First-principles data

Formula & Symmetry & System & experimental value & Theory & Remark & Result \\
\hline
Mg2Zn3O5 & R3m & - & - & MACE-MPA-0 (machine-learned potential) & - & elastic constant C44 38.02 GPa \\
OsGe & P213 & +0.8% biaxial strain in the (111) plane & - & GW (G0W0 from PBE) & doubtful: the step to a band edge, which was taken from another method's bands, may not hold here & calculated band gap 0.63 eV \\
FeTlCaF6 & P-31c & - & - & PBE+U & - & lattice constant a 5.967 Å; lattice constant c 9.400 Å \\
TaOS & Pmn21 & at 3 GPa & - & PBEsol & - & density of states within about 0.2 eV of the Fermi level 0.527 states/eV per atom \\
Al2Mo & I41/amd & +2% biaxial strain in the (001) plane & - & PBEsol & - & density of states within about 0.4 eV of the Fermi level 0.803 states/eV per atom \\
wurtzite indium nitride & - & - & volume = 15.39 Å³/atom (diffraction) & vdW-DF-cx & - & volume 16.1 Å³ per atom \\
VNbN2 & P4/mmm & - & - & PBE & - & magnetic moment 0.24 μB per atom \\
Cu2O & Pn-3m & - & volume = 12.97 Å³/atom (diffraction) & PBEsol & - & volume 12.5 Å³ per atom \\
quartz-type boron phosphate & P3121 & - & - & r²SCAN & - & calculated smallest direct gap 8.404 eV \\
Cu3Mn & P4/mmm & - & - & r²SCAN & not the ground state & density of states within about 0.2 eV of the Fermi level 0.333 states/eV per atom; mean Fermi velocity 7.789 10⁵ m/s; spin polarisation near the Fermi level -15.17 %; largest spin moment on one atom 3.840 μB \\
MnCoPt2 & Pmmm & - & - & PET-OMat-S (machine-learned potential) & - & bulk modulus 214 GPa \\
scandium monotelluride & Fm-3m & - & ScTe (P63/mmc): volume = 24.71 Å³/atom (293 K, diffraction) & PBEsol & - & volume 24.3 Å³ per atom \\